Simulation summary

1. rock-salt calcium selenide (space group Fm-3m), external pressure of 6 GPa: HSE06 theoretical E_gap 2.7 eV [experimental value: CaSe (NaCl type, Fm-3m) at ambient pressure: band gap 3.85 eV (single crystal, 2 K, indirect, X conduction band to Gamma valence band)]
2. InI (space group Cmcm), at 2 GPa: PBE0 theoretical E_gap 1.5 eV
3. β-lithium antimonide, under uniaxial strain of -0.8% in the [110] direction: GW (G₀W₀@PBEsol) theoretical E_gap 1.3 eV [experimental value: unstrained Li3Sb (β, Fm-3m): band gap 1.25 eV]
4. AlAs2In2Sb (space group I-4m2), lattice fixed to that of In2GaAs2Sb: PBEsol theoretical E_gap 0.0 eV
5. cubic aluminum nitride (space group F-43m): PBE theoretical E_gap 3.3 eV [experimental value: band gap 5.4 eV (zincblende, 0 K)]
6. IK3O (space group Pm-3m): HSE06 theoretical E_gap 2.3 eV
7. AlSb (space group F-43m), +2.25% uniaxial strain along [111], other dimensions held: optB88-vdW theoretical E_gap 1.0 eV [experimental value: unstrained AlSb (zincblende, F-43m): band gap 1.6 eV (0 K)]
8. scandium monoselenide (ScSe) (space group P63/mmc), lattice fixed to that of ScTe: PBEsol theoretical E_gap 0.0 eV
9. V2TlS2 (space group I4/mmm): PBEsol theoretical E_gap 0.0 eV
10. cubic distrontium silicide (space group Fm-3m): PBE0 theoretical E_gap 1.3 eV
11. zinc-blende beryllium telluride, external pressure of 0.5 GPa: WC theoretical E_gap 1.8 eV [experimental value: BeTe (F-43m) at ambient pressure: band gap 2.8 eV (indirect)]
12. antifluorite rubidium telluride: r²SCANh theoretical E_gap 2.8 eV [experimental value: Rb2Te (phase not stated): band gap 3.3 eV]
13. wurtzite silicon carbide: HSE06@PBE theoretical E_gap 3.2 eV [experimental value: band gap 3.33 eV (optical)]
14. cubic double perovskite barium magnesium tungstate: vdW-DF2 theoretical E_gap 2.6 eV
15. rutile SnO2 (space group P42/mnm), +1% uniaxial strain along [001], other dimensions held: PBEsol theoretical E_gap 0.7 eV [experimental value: unstrained SnO2 (P42/mnm): band gap 3.6 eV (300 K, optical)]
16. GaAl3N4 (space group P-4m2): PBE0@PBE theoretical E_gap 5.2 eV [experimental value: GaAl3N4 (alloy, P63mc): band gap 5.2 eV (film, doped, 295 K, photoluminescence)]
17. 2H-silicon: PBE0@PBE theoretical E_gap 1.6 eV [experimental value: band gap 1.2 eV (4-layer polytype, optical transmission)]
18. AlB2-type scandium diboride (space group P6/mmm): revPBE theoretical E_gap 0.0 eV [experimental value: band gap 0 eV (a metal, no gap)]
19. rock-salt strontium selenide, under uniaxial strain of -0.75% in the [001] direction: PBEsol theoretical E_gap 2.0 eV [experimental value: unstrained SrSe (NaCl type, Fm-3m): optical gap 3.73 eV (300 K, absorption edge)]
20. TaNb2N3 (space group P-62m), on the lattice of TaW2N3: r2SCAN theoretical E_gap 0.0 eV
21. LaRuGa (space group P4/nmm): r2SCAN theoretical E_gap 0.0 eV
22. antifluorite lithium telluride (space group Fm-3m), under uniaxial strain of -1.2% in the [111] direction: PBEsol theoretical E_gap 2.2 eV
23. ordered Mg0.75Zn0.25O (space group P4/mmm), -2.4% equibiaxial strain in (001), other strain components zero: HSE06 theoretical E_gap 4.7 eV
24. lithium gallium oxide (LiGaO2) (space group I41/amd), lattice fixed to that of LiInO2: PBEsol theoretical E_gap 2.0 eV [experimental value: unstrained LiGaO2 (orthorhombic, Pna21): band gap 5.6 eV]